At the optB86b-vdW level, CsC8 [P6/mmm] shows a cell volume per atom of 14.2 Å³ per atom.
At the r2SCAN-L level, orthorhombic Ru2IrAg [Pmmm] shows a ΔEf of 0.36 eV/atom.
At the r²SCAN level, orthorhombic Ca4Ag3AuAs4 [Imm2] (cell parameters taken from Ca4Ag3AuP4) shows a mean NN distance of 2.701 Å and a mean distance between the arsenic site and the 3 closest atoms of 2.486 Å.
At the mBEEF level, tetragonal CaSeO4 [I4_1/amd] shows an average electron effective mass of 0.59 m0.
At the r²SCAN level, La2Pt4Zn3Ag [C222] shows a ΔEf of -0.82 eV/atom.
According to HSE, In3GaAl2N6 [P3m1] (-1.2% biaxial strain in the (0001) plane) has a cell volume per atom of 12.8 Å³ per atom.
At the OFR2 level, orthorhombic NbTa2Ge2Si4 [C222] shows a theoretical energy band gap of 0.00 eV.
At the PET-MAD-S 1.6 (machine-learned potential) level, Hg3Cd5S8 [R3m] shows an incompressibility of 58 GPa.
At the OFR2 level, ReIr5 [Cmmm] (+1.5% biaxial strain in the (001) plane) shows a cell volume per atom of 14.4 Å³ per atom.
At the GGA-PBEsol level, orthorhombic Hf4Sn2Bi5Sb [Fmm2] shows a ΔEf of -0.21 eV/atom.
At the HSE level, CoInSi [P21/m] shows a theoretical energy band gap of 0.00 eV.
According to PBEsol+D3(BJ), trigonal Sn3Ge4C [P3m1] (uniaxial [0001] strain of +2%) (remark: doubtful) has a DOS near EF (about ±0.2 eV) of 0.142 states/eV per atom.
According to SevenNet-0 (machine-learned potential), trigonal TiSi2O6 [P-31m] has a cell volume per atom of 8.9 Å³ per atom.
According to GFN1-xTB (tight binding), monoclinic NbMoS4 [Pm] (remark: doubtful: the cell and its end members may not have kept one structure) has an enthalpy of mixing ΔH_mix from the R3m end members MoS2 and NbS2 of -77.99 meV atom⁻¹.
According to HSE, trigonal SrMoF6 [P312] has a largest local spin magnetic moment μ_spin of 1.289 μB.
According to DFT-LDA, tetragonal Cs3RbN6Br2 [P4] (remark: doubtful) has a hole eff. mass (directional harmonic avg.) of 2.413 m0.
At the GGA-PBEsol level, spinel CdIn2O4 ((110) biaxial strain, ε = +2%) shows an energy relative to the unstrained structure of 7.322 meV atom⁻¹ and a mean in-plane stress σ∥ (positive = tensile) of 4.229 GPa.
According to DFT-LDA, tetragonal Mn2VAl3 [P4/mmm] has a net magnetic moment μ of 0.78 μ_B/atom.
At the r²SCAN level, triclinic AuCdGaTe3 [P1] shows a cell volume per atom of 31.9 Å³ per atom.
According to r²SCAN, monoclinic Sn3S2Se4 [Cm] (remark: doubtful) has an average electron effective mass of 0.36 m0.
At the GGA-PBEsol level, hexagonal ordered YTe0.5S0.5 [P6_3/mmc] shows a cell volume per atom of 23.9 Å³ per atom.
At the r2SCAN+D3(BJ)-ATM level, orthorhombic HfPdGeSi [Pmn2_1] shows a theoretical energy band gap of 0.00 eV.
According to HSE, tetragonal RuTiAl [I4mm] has a net magnetic moment μ of 0.33 μ_B/atom.
At the DFT-LDA level, TiRuAs [P-62m] shows a DOS near EF (about ±0.2 eV) of 0.785 states/eV per atom.
According to GGA-PBEsol, Mn2Pt3Cu [P4/mmm] has a ΔEf of -0.32 eV/atom.
According to PET-OMat-S (machine-learned potential), CsRb2Au3 [P4/mmm] has a softest optical mode frequency at q = 0 (negative if unstable) of 25.40 cm⁻¹.
At the GGA-PBEsol level, rhombohedral ordered AlAs0.2Sb0.8 [R3m] (+1.5% [0001]/[11-20] shear strain) shows a softest optical mode frequency at q = 0 (negative if unstable) of 36.89 cm⁻¹.
According to HSE, YNbN2 [P63/mmc] has a theoretical smallest direct gap of 0.738 eV.
At the HSE level, hexagonal AgAl5 [P-62m] shows a DOS near EF (about ±0.2 eV) of 0.354 states/eV per atom.
According to TASK, trigonal Cd5ZnSe3Te3 [P3m1] has a hole eff. mass (directional harmonic avg.) of 0.364 m0.
According to MACE-MPA-0 (machine-learned potential), orthorhombic Mg2GeO4 [Imma] (at 4 GPa) has a cell volume per atom of 10.4 Å³ per atom. When Mg2GeO4 (Fd-3m) at ambient pressure is measured, the volume is 10.01 Å³/atom (diffraction).
According to HSE, rhombohedral AlB5N6 [R3] has a theoretical energy band gap of 6.57 eV.